Simulation summary

We ran MACE-MPA-0 (machine-learned potential) on YSbO3 [R3m] and found that its cell volume per atom is 18.4 Å³/atom.
When CoPtGe2Si2 [R-3m, #166] is calculated with PBEsol, the B0 is 154 GPa.
We ran PET-OMAD-S (machine-learned potential) on BaSr3N4Cl2 [P1, #1] and found that its formation energy per atom is -1.29 eV/atom.
When Nb2Si [P63/mmc] is calculated with r2SCAN, the cell volume per atom is 16.2 Å³/atom.
We ran r2SCAN+SOC on AuGaSSe [I2_12_12_1, #24] and found that its computed band gap is 0.42 eV.
We ran PBEsol on double perovskite Ba2ScTaO6 [Fm-3m] and found that its lowest optical-branch frequency at the BZ center (negative for an imaginary mode) is 84.76 cm^-1, its Tr(κL)/3 at 300 K is 6.081 W/(m·K) and its average κL at 300 K (isotopically pure) is 6.102 W/(m·K).
When TiSi2C3 [P6_3mc, #186] is calculated with PBEsol, the B0 is 199 GPa.
When Cd3HgS2Te2 [P3m1, #156] (+2% axial strain in the [0001] direction) is calculated with r2SCAN, the mean transverse normal strain is -0.608 %.
We ran HSE06 on KSr2O6I [R-3, #148] (+1.5% (11-20) biaxial strain) (remark: doubtful: the cells may differ in a second way, such as a distortion that only some of them made, so their differences needn't come from the stated change) and found that its computed direct band gap is 4.949 eV.
When CaWO4 [P2/c] is calculated with PBEsol, the cell volume per atom is 12.8 Å³/atom. Experiment gives CaWO4 (I41/a) a volume of 13.03 Å³/atom (diffraction).
When Mg2AgInSe4 [I-42m, #121] is calculated with PET-OMAD-S (machine-learned potential) (remark: without LO-TO splitting), the highest-frequency Γ mode without LO–TO splitting is 274 cm^-1.
When AlZr [P4/nmm, #129] is calculated with r2SCAN, the crystal density is 5.045 g/cm³, the average nearest-neighbour interatomic distance is 2.834 Å, the a-axis lattice constant is 3.164 Å, the unit-cell parameter c is 7.773 Å and the ⟨dNN⟩ (Al site, 12-fold coordination) is 2.944 Å. When AlZr (Cmcm) is measured, the density is 5.022 g/cm³ (X-ray density).
We ran HSE06 on TiHfCN [I-4m2, #119] and found that its computed band gap is 0.00 eV.
When KTe [Pbam] (-0.8% biaxial strain in the (001) plane) is calculated with PET-MAD-S 1.6 (machine-learned potential), the energy relative to the unstrained structure is 0.507 meV atom⁻¹ and the average in-plane stress (tensile positive) is -0.289 GPa.
We ran LDA (VWN) on ScInGaN3 [P3m1, #156] and found that its electron band mass is 0.35 mₑ.
When Hf3N [R-3c, #167] is calculated with r2SCAN, the room-temperature resistivity is 74.2 micro-ohm cm.
We ran PET-MAD-S 1.6 (machine-learned potential) on KGaSi [P-6m2] and found that its C44 is 17.35 GPa, its Hill-averaged Poisson ratio is 0.189, its longitudinal sound velocity vl (polycrystalline) is 5.093 km/s, its polycrystalline transverse sound velocity is 3.154 km/s and its Debye temperature from elastic constants is 347.1 K.
We ran WC on BaAuGe2 [R-3m, #166] and found that its density of electronic states g(E) within roughly 0.2 eV on either side of the Fermi level is 0.338 states/eV per atom and its mean carrier speed at the Fermi energy is 6.718 10⁵ m/s.
When CaMg2CdO4 [Cmmm, #65] is calculated with r2SCAN, the cell volume per atom is 11.7 Å³/atom.
We ran PBEsol on KAgH2F4 [I422, #97] (remark: without LO-TO splitting) and found that its highest-frequency Γ mode without LO–TO splitting is 1507 cm^-1.
When ZrHfS3Se [P3m1, #156] is calculated with rev-vdW-DF2, the cell volume per atom is 22.9 Å³/atom.
We ran vdW-DF2 on Ba2Mg2P2O [I4/mmm, #139] and found that its formation energy per atom is -1.62 eV/atom.
When TiPd2 [I4/mmm] (+2% uniaxial strain along [100]) is calculated with PET-OMAD-S (machine-learned potential), the cell volume per atom is 14.9 Å³/atom.
When Be2HgZnTe4 [Pmm2, #25] is calculated with PBEsol, the formation energy per atom is -0.27 eV/atom.